First-principles data

LDA run on C6H14N4O4Te2 (P-1, triclinic), pressurized to 2 GPa finished: calculated minimum direct band gap = 1.408 eV
HSE run on Al2Pt3Rh3 (Pmmm, orthorhombic) finished: calculated bandgap = 0.00 eV
r²SCAN run on CdCr2GeO6 (R3, rhombohedral), constrained to the CdCr2SnO6 lattice (remark: doubtful) finished: harmonic average of the effective mass of holes over crystal directions = 5.505 m_0
MACE-MPA-0 (machine-learned potential) run on Cu3PdPt (Imm2, orthorhombic) (remark: without LO-TO splitting) finished: top zone-centre optical mode = 209 1/cm
GGA-PBEsol run on Cu4In2ScTi (I4mm, tetragonal) finished: calculated bandgap = 0.00 eV
r²SCAN run on AsCCd2Cr4 (P-3m1, trigonal) (remark: not the ground state; doubtful) finished: bulk modulus = 157 GPa
rev-vdW-DF2 run on O6PdPtSe2 (P-1, triclinic), -3% axial strain in the [001] direction finished: harmonic average of the effective mass of holes over crystal directions = 1.795 m_0, strain energy = 1.042 meV per atom, axial stress under uniaxial loading (tensile positive) = -0.713 GPa
HSE06+BSE run on CN (Pnnm, orthorhombic), pressurized to 8 GPa finished: n_BSE(589 nm) = 2.285 [experiment: CN (Pbca): refractive index 1.462 (film, at 670 nm, 100 K, two-laser interferometry)]
PBEsol+SOC run on FrMnSb (P4/nmm, tetragonal) finished: net magnetization = 0.00 μB per atom
MACE-MPA-0 (machine-learned potential) run on RuPtCuAl6 (P4mm) finished: elastic stiffness constant C44 = 48.17 GPa, Voigt-Reuss-Hill Poisson ratio ν_VRH = 0.304, polycrystalline longitudinal elastic wave velocity vl = 5.856 km/s, vt (polycrystal) = 3.109 km/s, Debye temperature ΘD from the average sound velocity = 402.2 K
PET-OMat-S (machine-learned potential) run on Co2PdSi2 (P3m1, trigonal) finished: G_VRH = 24.91 GPa, VRH-averaged elastic modulus E = 70.97 GPa, elastic stiffness constant C11 = 173.8 GPa, elastic stiffness constant C12 = 162.6 GPa, elastic stiffness constant C13 = 137.2 GPa, elastic stiffness constant C33 = 192.7 GPa
GGA-PBEsol run on CaCuF2O2Sr (Cmcm, orthorhombic) finished: V/N = 13.2 Å^3/atom
PET-OMat-S (machine-learned potential) run on NiPt2Si3 (R3m, rhombohedral) finished: G_VRH = 21.53 GPa, VRH-averaged elastic modulus E = 61.66 GPa, elastic stiffness constant C11 = 174.7 GPa, elastic stiffness constant C12 = 140.5 GPa, elastic stiffness constant C13 = 127.0 GPa, elastic stiffness constant C33 = 231.8 GPa
r²SCAN run on CaO (P63mc, hexagonal) finished: V/N = 17.8 Å^3/atom [experiment: CaO (Fm-3m): volume 13.92 Å³/atom (298 K, diffraction)]
LDA run on Au6MnTi (C2/m, monoclinic) (remark: doubtful: it includes the strain energy of another functional's geometry) finished: formation energy = -0.10 eV/atom
GGA-PBEsol run on Mg8O16Si3Ti (Pm, monoclinic) finished: V/N = 10.6 Å^3/atom
HISS run on CrHfNaTe4 (Cm, monoclinic), AFM, alternating (010) planes finished: maximum local spin moment = 3.519 μ_B
GGA-PBEsol run on N2RbV (Fd-3m, cubic), constrained to the CsVN2 lattice finished: G_VRH = 36.83 GPa, VRH-averaged elastic modulus E = 98.57 GPa, elastic stiffness constant C11 = 131.9 GPa, elastic stiffness constant C12 = 86.28 GPa, elastic stiffness constant C44 = 50.78 GPa
r²SCAN run on alpha-Hf finished: N(E) within ~0.2 eV of EF = 0.669 states/eV per atom, mean magnitude of the group velocity on the Fermi surface = 4.286 10⁵ m/s
rev-vdW-DF2 run on PbSe (P63mc, hexagonal) finished: bulk modulus = 23 GPa [experiment: PbSe (Fm-3m): bulk modulus 50 GPa]
r²SCAN run on Pt7In3 (C2/m) finished: lattice constant a = 14.58 angstrom, lattice constant b = 4.081 angstrom, unit cell dimension c = 5.724 angstrom, crystallographic density Dx = 17.15 g/cc, average nearest-neighbor distance = 2.797 angstrom, lattice parameter β (conventional cell) = 103.5 °
GGA-PBEsol run on K3CrO4 (I-42m) finished: net magnetization = 0.12 μB per atom
PET-MAD-S 1.6 (machine-learned potential) run on Ga3In2N2Sb3 (R3m, rhombohedral) finished: lowest q = 0 optical phonon frequency ν_opt (minus sign if imaginary) = 25.34 1/cm
MACE-MPA-0 (machine-learned potential) run on GePbSi3 (C2/m, monoclinic) finished: formation energy = 0.18 eV/atom
PET-OMAD-S (machine-learned potential) run on InNb2 (I4/mmm, tetragonal) finished: elastic stiffness constant C44 = 67.36 GPa, Voigt-Reuss-Hill Poisson ratio ν_VRH = 0.346, polycrystalline longitudinal elastic wave velocity vl = 4.704 km/s, vt (polycrystal) = 2.285 km/s, Debye temperature ΘD from the average sound velocity = 287.2 K
MGGAC run on IrO8Ti2W (Cmm2, orthorhombic), +0.75% axial strain in the [001] direction finished: N(E) within ~0.4 eV of EF = 0.235 states/eV per atom
DD-RSH-CAM run on Ba2CaO6W (C2/m, monoclinic) finished: calculated minimum direct band gap = 5.413 eV [experiment: Ba2CaO6W (I4/m): optical gap 3.6 eV (at room temperature, from the onset of optical absorption)]
G0W0+BSE run on F3Kr (P21/c, monoclinic) finished: electron–hole binding energy of the lowest direct excitonic state = 3.815 eV, lowest bright exciton energy = 4.872 eV
HSE run on La2Ir4GaGe3 (P-4m2) finished: V/N = 18.6 Å^3/atom
r²SCAN run on IrPt4 (Immm, orthorhombic) (remark: doubtful: it includes the strain energy of another functional's geometry) finished: formation energy = 0.06 eV/atom
LDA run on In2Ir2Nb3PdZn (Amm2, orthorhombic) finished: calculated bandgap = 0.00 eV
GGA-PBEsol run on CHfNTa (P3m1, trigonal) finished: formation energy = -0.79 eV/atom